Computed values

When GaCl3 (gallium trichloride) in C2/m, no. 12 is calculated with vdW-DF3-opt2, the unit-cell parameter a is 11.860 angstrom, the b-axis lattice constant is 6.781 angstrom, the c-axis length is 6.908 angstrom and the crystallographic angle β is 125.39 °. We ran r²SCAN+rVV10 on CrB-type niobium monoboride in Cmcm, no. 63 and found that its unit-cell parameter a is 3.294 angstrom, its b-axis lattice constant is 8.729 angstrom and its c-axis length is 3.162 angstrom. As measured, it has a = 3.298, b = 8.724, c = 3.166 Å (diffraction, on the paper's own axes). We ran GGA-PBEsol on LaAu in Pnma, no. 62 and found that its unit-cell parameter a is 7.518 angstrom, its b-axis lattice constant is 4.803 angstrom and its c-axis length is 5.861 angstrom. Measurements on it find a = 7.605 Å (single crystal, 295 K, single-crystal X-ray diffraction, on the paper's own axes). When pyrite-type nickel disulfide in Pa-3, no. 205 is calculated with DFT-LDA, the unit-cell parameter a is 5.469 angstrom. Measurements on it find a = 5.668 Å (vaesite). We ran B3LYP on double perovskite tricalcium tungstate and found that its unit-cell parameter a is 5.573 angstrom, its b-axis lattice constant is 5.847 angstrom, its c-axis length is 9.792 angstrom and its crystallographic angle β is 124.42 °. Experiment gives it a = 5.54, b = 5.79 Å (powder XRD, on the paper's own axes). We ran vdW-DF-cx on alpha-Mg3Bi2 in P-3m1 and found that its unit-cell parameter a is 4.672 angstrom and its c-axis length is 7.377 angstrom. When Mg3Bi2 (P-3m1) is measured, a = 4.675, c = 7.416 Å (La2O3 type, low-temperature alpha form). We ran r²SCAN0 on Pb5S2I6 in C2/m, no. 12 and found that its unit-cell parameter a is 14.727 angstrom, its b-axis lattice constant is 4.482 angstrom, its c-axis length is 14.806 angstrom and its crystallographic angle β is 98.51 °. Experimentally, Pb5S2I6 (C2/m) has a = 14.338, b = 4.437, c = 14.552 Å (single crystal, single-crystal X-ray diffraction, on the paper's own axes). We ran HSE on USi3 in Pm-3m and found that its unit-cell parameter a is 4.019 angstrom. In the lab, it shows a = 4.035 Å (X-ray diffraction). We ran GGA-PBE on EuVO4 in I41/amd and found that its unit-cell parameter a is 7.346 angstrom and its c-axis length is 6.414 angstrom. In experiments on it, a = 7.236, c = 6.365 Å (tetragonal zircon-type, 300 K, powder XRD). When half-Heusler ZrCoSb in F-43m, no. 216 is calculated with r²SCANh, the unit-cell parameter a is 6.044 angstrom. Experimentally, it has a = 6.074 Å (300 K, powder XRD). When tetragonal CsAuBr3 perovskite is calculated with GGA-PBE, the unit-cell parameter a is 7.937 angstrom and the c-axis length is 11.794 angstrom. Experimentally, it has a = 7.759, c = 11.308 Å (tetragonal distorted perovskite, powder X-ray diffraction). We ran SCAN on TiBr4 (titanium tetrabromide) in Pa-3, no. 205 and found that its unit-cell parameter a is 11.344 angstrom. Experimentally, it has a = 11.27 Å (D1_1 (SnI4 type), diffraction). When Ni2In-type MnPtGa is calculated with GGA-PBEsol, the unit-cell parameter a is 4.289 angstrom and the c-axis length is 5.390 angstrom. Measurements on it find a = 4.331, c = 5.574 Å (300 K, neutron powder diffraction). When monoclinic thallium gallium diselenide is calculated with HSE, the unit-cell parameter a is 10.950 angstrom, the b-axis lattice constant is 10.879 angstrom, the c-axis length is 16.016 angstrom and the crystallographic angle β is 99.52 °. In experiments on TlGaSe2 (C2/c), a = 10.772, b = 10.771, c = 15.636 Å (monoclinic layered, literature crystal structure, on the paper's own axes). We ran BEEF-vdW on HoIr2 in Fd-3m and found that its unit-cell parameter a is 7.578 angstrom. When it is measured, a = 7.49 Å (C15 Cu2Mg type). We ran HSEsol on rock-salt scandium nitride and found that its unit-cell parameter a is 4.460 angstrom. In experiments on it, a = 4.5 Å (rock salt). We ran vdW-DF-cx on orthorhombic potassium cyanide in Pmmn, no. 59 and found that its unit-cell parameter a is 4.191 angstrom, its b-axis lattice constant is 6.112 angstrom and its c-axis length is 5.320 angstrom. Measurements on it find a = 4.187 Å (45 K, time-of-flight neutron powder diffraction, on the paper's own axes). We ran DFT-LDA on KY(TeO3)2 in Pnma, no. 62 and found that its unit-cell parameter a is 13.081 angstrom, its b-axis lattice constant is 6.008 angstrom and its c-axis length is 8.045 angstrom. Experiment gives it a = 13.563, b = 5.991, c = 8.56 Å (298 K, diffraction, on the paper's own axes). When Na3As-type sodium antimonide is calculated with optB86b-vdW, the unit-cell parameter a is 5.327 angstrom and the c-axis length is 9.465 angstrom. In the lab, it shows a = 5.366, c = 9.515 Å (hexagonal). We ran AM05 on AgAsSe2 in R-3m, no. 166 and found that its unit-cell parameter a is 3.866 angstrom and its c-axis length is 19.126 angstrom. Measurements on it find a = 3.915, c = 20.376 Å (diffraction). We ran BLYP on Ba2ZnWO6 (barium zinc tungstate) in Fm-3m, no. 225 and found that its unit-cell parameter a is 8.304 angstrom. In experiments on it, a = 8.118 Å (powder XRD). We ran BLYP on Lu5In3 in P63/mcm and found that its unit-cell parameter a is 8.951 angstrom and its c-axis length is 6.520 angstrom. We ran B3LYP on chalcopyrite copper aluminum ditelluride and found that its unit-cell parameter a is 6.176 angstrom and its c-axis length is 12.178 angstrom. Experimentally, it has a = 5.976, c = 11.8 Å (chalcopyrite, 298 K). When Heusler Mn2VGa in Fm-3m is calculated with GGA-PBE, the unit-cell parameter a is 5.817 angstrom. Experimentally, it has a = 5.905 Å (L21, 298 K). We ran revPBE+D3 on orthorhombic chrome carbide and found that its unit-cell parameter a is 5.412 angstrom, its b-axis lattice constant is 2.762 angstrom and its c-axis length is 11.333 angstrom. Measurements on it find a = 5.54, b = 2.833, c = 11.494 Å (diffraction, on the paper's own axes). When orthorhombic calcium chloride in Pnnm, no. 58 is calculated with r²SCAN+D3, the unit-cell parameter a is 6.167 angstrom, the b-axis lattice constant is 6.457 angstrom and the c-axis length is 4.130 angstrom. In experiments on it, a = 6.261, b = 6.429, c = 4.167 Å (298 K, X-ray powder diffraction, on the paper's own axes). When trigonal tellurium is calculated with vdW-DF-cx, the unit-cell parameter a is 4.321 angstrom and the c-axis length is 6.002 angstrom. In the lab, it shows a = 4.45, c = 5.88 Å (A8). When B2 YCu is calculated with GGA-PBEsol, the unit-cell parameter a is 3.426 angstrom. In experiments on YCu (Pm-3m), a = 3.477 Å (300 K). We ran RPBE on C15 ScIr2 in Fd-3m, no. 227 and found that its unit-cell parameter a is 7.443 angstrom. Experiment gives ScIr2 (Fd-3m) a = 7.348 Å (C15). When rock-salt PbSe in Fm-3m is calculated with HSE, the unit-cell parameter a is 6.168 angstrom. Experimentally, it has a = 6.124 Å (halite, 298 K). When tetragonal dimanganese antimonide in P4/nmm, no. 129 is calculated with HSE06+D3 (remark: D3 may have made this false), the unit-cell parameter a is 4.314 angstrom and the c-axis length is 6.620 angstrom. As measured, it has a = 4.08, c = 6.55 Å (C38). When B1 praseodymium arsenide is calculated with PBE+D3, the unit-cell parameter a is 6.020 angstrom. Experimentally, it has a = 6 Å (NaCl type (B1)).